First-principles data

GeP, two-dimensional structure, +0.5% biaxial strain in its plane / DFT-PBEsol / electron effective mass 0.26 m0
Cd₂HgSTe₂ [P3m1, #156] / PET-MAD-S 1.6 (machine-learned potential) / ΔHf -0.47 eV/atom
ZrSiGeO6 [P2] / TPSS (remark: doubtful: it includes the strain energy of another functional's geometry) / ΔHf -2.53 eV/atom
TiSi [Cmmm] / DFT-PBE / bulk modulus 130 GPa
scheelite-type KRuO₄ / DFT-HSE06 / maximum atom-resolved spin moment 0.535 μB [experimental value: ordered moment 0.57 μB (for Ru, estimated from a single weak magnetic reflection, at 3.5 K, by neutron diffraction, on a powder)]
La₂PbTiO₆ [I4/m, #87] / MACE-MPA-0 (machine-learned potential) / lowest zone-center optical phonon frequency (negative if imaginary) -205.6 cm-1
HfNb₄C₅ [R3̄m, #166], +2.4% biaxial strain in the (0001) plane / DFT-PBE / strain component in the direction normal to (0001) -1.479 %
CuZr [Cm], +2.4% biaxial strain in the (100) plane / DFT-PBE / DOS within ~0.2 eV of EF 0.978 states/eV per atom
ordered MoS₀.₇₅Se₀.₇₅Te₀.₅ [P3m1, #156] / PBE+D3(BJ) / unit-cell parameter a 3.275 angstrom / lattice constant c 25.45 angstrom / density 6.828 g/cm³ / average nearest-neighbor distance ⟨dNN⟩ 2.509 angstrom / shortest S–neighbor distance in the first coordination shell 2.421 angstrom / longest S bond length in the first coordination shell 2.431 angstrom
NdLa [R3̄m, #166], +0.75% biaxial strain in the (0001) plane / DFT-PBE / net magnetic moment μ 2.07 μB per atom
B2NAs [P-4m2] / GFN1-xTB (tight binding) / elastic-constant Debye temperature TD 915.9 K
MnNiGaO4 [Imma] / PBE+U / net magnetic moment μ 0.86 μB per atom
ordered In₀.₅Ga₀.₅Te, two-dimensional structure / PBE+D3(BJ) (remark: doubtful) / conduction band minimum below the vacuum level 3.88 eV
Ti4Si3Ge [P2/m] / DFT-PBEsol / lowest zone-center optical phonon frequency (negative if imaginary) 95.52 cm-1
BaSrHf2O6 [Imm2], at 10 GPa / vdW-DF-C09 / calculated minimum vertical band gap 3.986 eV
PdNb₂S₃Se₃ [Cm, #8] / PBE+D3(BJ) / DOS within ~0.2 eV of EF 0.175 states/eV per atom